First-principles data

Calculations on PtCu3 intermetallic (Pm-3m, #221) (uniaxially strained by -1.2% along [001]) with r2SCAN yield a density of states within about 0.2 eV of the Fermi level of 0.407 states/eV per atom, a mean Fermi velocity of 5.601 10⁵ m/s, a Drude plasma energy (mean over directions) of 6.838 eV, a Drude plasma energy (in the basal plane) of 6.799 eV, a Drude plasma energy (along c) of 6.915 eV and a resistivity times mean free path, ρλ (mean over directions) of 8.621 10⁻¹⁶ Ω m².
Calculations on HfZrCN (P4/mmm) with PBEsol yield a resistivity at 300 K of 12 μΩ cm.
Calculations on B6Sb5As (Cm, #8) with PET-OMAD-S (machine-learned potential) yield a volume of 17 Å³/atom.
Calculations on ordered SrTe0.5Se0.5 (P4/mmm, #123) with HSE06@PBE yield a calculated band gap of 2.6 eV.
Calculations on hcp Zn (P63/mmc) (at 10 GPa) with r2SCAN yield a volume of 13 Å³/atom. As measured, Zn (P63/mmc) at ambient pressure has a volume of 15.21 Å³/atom (diffraction).
With GW (G0W0 from PBE), we obtain for zinc-blende AlAs (F-43m) (+1.6% biaxial strain in the (111) plane, other dimensions held) a calculated band gap of 2.0 eV. In the lab, unstrained AlAs (F-43m) shows a band gap of 2.17 eV (298 K).
With LDA, we obtain for Pt2Cu3 (P-3m1) a calculated band gap of 0.0 eV.
With SevenNet-l3i5 (machine-learned potential), we obtain for ordered Hf0.5Zr0.25Ti0.25N (I-4m2, #119) an elastic constant C44 of 99.62 GPa, a Poisson's ratio (Hill average) of 0.293, a longitudinal speed of sound in a polycrystal of 6.535 km/s, a transverse speed of sound in a polycrystal of 3.536 km/s and an elastic Debye temperature of 521.8 K.
With r2SCAN, we obtain for B11 TiAu (P4/nmm, #129) a volume of 17 Å³/atom. Experiment gives TiAu (Pm-3m) a volume of 17.23 Å³/atom (diffraction).
With PBE+D3, we obtain for hexagonal close-packed magnesium metal (+1.5% (0001) biaxial strain) (remark: doubtful) an energy relative to the unstrained cell of 2.641 meV/atom.
Calculations on zinc-blende gallium antimonide (F-43m, #216) with LAK yield a volume of 31 Å³/atom.
Calculations on RuNiAl2 intermetallic (P4/mmm, #123) (constrained to the RuNiSi2 lattice) with LDA yield a density of states within about 0.2 eV of the Fermi level of 0.335 states/eV per atom and a mean Fermi velocity of 5.513 10⁵ m/s.
With PBE, we obtain for Rb3AgBr4 (rubidium silver bromide) (Pm-3m, #221) a bulk modulus of 15 GPa.
Calculations on rhombohedral BaTiO3 (R3m) (at 2.5 GPa) with PBEsol+SOC yield a calculated smallest direct gap of 2.292 eV. Measurements on BaTiO3 (P4mm) at ambient pressure find a smallest direct gap of 3.05 eV (298 K, optical absorption).
With PBE, we obtain for ordered Cd0.75Hg0.25S (Cm, #8) a volume of 26 Å³/atom.
Calculations on GePbC2 (P-4m2, #115) with PBEsol+D3(BJ) yield a volume of 14 Å³/atom.
Calculations on ZnCu2Ge (zinc copper germanide) (Fm-3m, #225) with AM05 yield a calculated band gap of 0.0 eV.
With LDA, we obtain for fcc elemental silver a density of states within about 0.4 eV of the Fermi level of 0.281 states/eV per atom.
Calculations on c-boron nitride (+3% biaxial strain parallel to (110), zero out-of-plane strain) with mBJ yield a hole mass (harmonic mean over directions) of 0.577 m_e.
Calculations on zinc-blende ZnS (F-43m, #216) with PBEsol yield a shear modulus (Hill average) of 34.53 GPa, a Young's modulus (Hill average) of 90.44 GPa, an elastic constant C11 of 106.8 GPa, an elastic constant C12 of 65.40 GPa, an elastic constant C44 of 48.65 GPa and a Poisson's ratio (Hill average) of 0.310. As measured, it has a shear modulus of 30.9 GPa (isotropic average of measured elastic constants), a Young's modulus of 74.5 GPa (Cleartran grade), a C11 of 106.7 GPa (zincblende), a C12 of 64.8 GPa (cubic (-43m), single crystal), a C44 of 43.6 GPa (sphalerite, single crystal, 298 K) and a Poisson's ratio of 0.32 (polycrystal, 293 K, multispectral grade).
With r2SCAN, we obtain for TiWN (titanium tungsten nitride) (I41md, #109) a resistivity times mean free path, ρλ (in the basal plane) of 13.66 10⁻¹⁶ Ω m², a resistivity times mean free path, ρλ (along c) of 15.75 10⁻¹⁶ Ω m², a Poisson's ratio (Hill average) of 0.290, a longitudinal speed of sound in a polycrystal of 6.325 km/s, a transverse speed of sound in a polycrystal of 3.437 km/s and an elastic Debye temperature of 500.2 K.
Calculations on ordered In0.5Ga0.5P (P3m1, #156) (constrained to the InAlP2 lattice) with LDA yield a hole mass (harmonic mean over directions) of 0.171 m_e.
Calculations on TiTaN2 (P-3m1) with AM05 yield a calculated band gap of 0.0 eV.
Calculations on HfWN (P3m1) (on the lattice of HfWC) with PBEsol yield a resistivity times mean free path, ρλ (in the basal plane) of 12.39 10⁻¹⁶ Ω m² and a resistivity times mean free path, ρλ (along c) of 10.62 10⁻¹⁶ Ω m².